Simulation summary

| compound | space group | lab value | method | remark | result |
|---|---|---|---|---|---|
| Na2CoAuH6 | P-3m1 | - | r2SCAN meta-GGA | - | calculated minimum direct energy gap 1.60 eV; calculated band gap in the presence of spin-orbit coupling 1.13 eV |
| LaWN3 | R3c | smallest direct gap = 2.2 eV (powder), band gap = 1.2 eV (powder) | HSE06 hybrid DFT | - | calculated minimum direct energy gap 2.26 eV; calculated band gap in the presence of spin-orbit coupling 1.94 eV; calculated spin-orbit-corrected direct band-gap energy 2.18 eV |
| LaHPo | P-6m2 | - | HSE06 hybrid DFT | - | calculated minimum direct energy gap 2.53 eV; calculated band gap in the presence of spin-orbit coupling 1.54 eV; calculated spin-orbit-corrected direct band-gap energy 1.92 eV |
| C20H20Cl2CoN4O10 | P-1 | - | HSE06 hybrid DFT | - | calculated minimum direct energy gap 3.53 eV |
| Ag2Ga2S3Te | C2 | - | GW (G0W0 from r2SCAN) | - | calculated minimum direct energy gap 2.00 eV; renormalisation factor Z at the valence-band maximum 0.77; QP weight at the CBM 0.80; calculated band gap in the presence of spin-orbit coupling 1.97 eV; calculated spin-orbit-corrected direct band-gap energy 1.97 eV |
| N2OZr2 | P1 | - | HSE06 hybrid DFT | - | calculated minimum direct energy gap 2.93 eV; calculated band gap in the presence of spin-orbit coupling 2.83 eV |
| LiO3P | P21/c | - | HSE06 hybrid DFT | - | calculated minimum direct energy gap 7.64 eV; calculated band gap in the presence of spin-orbit coupling 7.64 eV |
| F6MnV | P-1 | - | HSE06 hybrid DFT | - | calculated minimum direct energy gap 2.45 eV |
| HHoOS | P21/m | - | HSE06 hybrid DFT | 4f levels left out | calculated minimum direct energy gap 4.24 eV |
| AgF6NaRb2 | Fm-3m | - | HSE06 hybrid DFT | - | calculated minimum direct energy gap 2.89 eV |
| Rb3S3V | P21/c | - | r2SCAN+rVV10 | - | calculated minimum direct energy gap 1.17 eV |
| Sr2Cu2Cl7 | C2/m | - | HSE06 hybrid DFT | - | calculated minimum direct energy gap 1.13 eV |
| CuF6Ir | C2/c | - | r2SCAN+U | - | calculated minimum direct energy gap 0.62 eV |
| Am3O6Ta | P21/c | - | HSE06 hybrid DFT | - | calculated minimum direct energy gap 0.96 eV |
| CdF6MgNa2 | P21/c | - | HSE06 hybrid DFT | - | calculated minimum direct energy gap 7.07 eV; calculated band gap in the presence of spin-orbit coupling 7.06 eV |
| K2Rb2Sb2Zn | R-3m | - | HSE06 hybrid DFT | - | calculated minimum direct energy gap 1.61 eV; calculated band gap in the presence of spin-orbit coupling 1.44 eV; calculated spin-orbit-corrected direct band-gap energy 1.44 eV |
| Ca2BeSi2O7 | P-421m | - | GW (G0W0 from r2SCAN) | - | calculated minimum direct energy gap 8.60 eV; renormalisation factor Z at the valence-band maximum 0.81; QP weight at the CBM 0.87 |
| Na2O7Pa2Pb | Imm2 | - | HSE06 hybrid DFT | - | calculated minimum direct energy gap 5.02 eV; calculated band gap in the presence of spin-orbit coupling 4.02 eV; calculated spin-orbit-corrected direct band-gap energy 4.36 eV |
| C2H6Se2 | Fdd2 | - | HSE06 hybrid DFT | - | calculated minimum direct energy gap 3.06 eV; calculated band gap in the presence of spin-orbit coupling 3.06 eV |
| As2Cd3O8 | P21/c | - | HSE06 hybrid DFT | - | calculated minimum direct energy gap 3.69 eV; calculated band gap in the presence of spin-orbit coupling 3.49 eV |
| RbLi2Be2F7 | P21/c | - | HSE06 hybrid DFT | - | calculated minimum direct energy gap 9.77 eV; calculated band gap in the presence of spin-orbit coupling 9.71 eV |
| F2H3K3O8S2 | C2 | - | r2SCAN meta-GGA | - | calculated minimum direct energy gap 6.41 eV |
| BMg3N3 | P63/m | - | HSE06 hybrid DFT | - | calculated minimum direct energy gap 3.77 eV; calculated band gap in the presence of spin-orbit coupling 3.20 eV |
| Cd2Cs2MgTe4 | C2/m | - | HSE06 hybrid DFT | - | calculated minimum direct energy gap 2.48 eV; calculated band gap in the presence of spin-orbit coupling 2.22 eV; calculated spin-orbit-corrected direct band-gap energy 2.22 eV |
| Cl6FeSnTl2 | P-1 | - | r2SCAN+U+rVV10 | - | calculated minimum direct energy gap 2.76 eV; calculated band gap in the presence of spin-orbit coupling 2.65 eV |
| Ag2Nb4O11 | Cc | Ag2Nb4O11 (R3c): smallest direct gap = 3.3 eV (powder, UV-visible diffuse reflectance), band gap = 3.1 eV | HSE06 hybrid DFT | - | calculated minimum direct energy gap 3.66 eV; calculated band gap in the presence of spin-orbit coupling 3.58 eV |
| C2H6O2 | P212121 | - | HSE06 hybrid DFT | - | calculated minimum direct energy gap 7.51 eV; calculated band gap in the presence of spin-orbit coupling 7.44 eV |
| HgFeCl2 | C2/m | - | HSE06 hybrid DFT | - | calculated minimum direct energy gap 1.43 eV; calculated band gap in the presence of spin-orbit coupling 0.82 eV |
| Rb3SmCl6 | P21/c | - | r2SCAN+rVV10 | 4f levels left out | calculated minimum direct energy gap 5.87 eV |
| CuScSe3Sr | P21/m | - | HSE06 hybrid DFT | - | calculated minimum direct energy gap 1.30 eV; calculated band gap in the presence of spin-orbit coupling 1.29 eV |
| F5NiSb | P-1 | - | HSE06 hybrid DFT | - | calculated minimum direct energy gap 5.36 eV; calculated band gap in the presence of spin-orbit coupling 5.34 eV |
| O6OsRbSb | Imma | - | HSE06 hybrid DFT | - | calculated minimum direct energy gap 1.34 eV |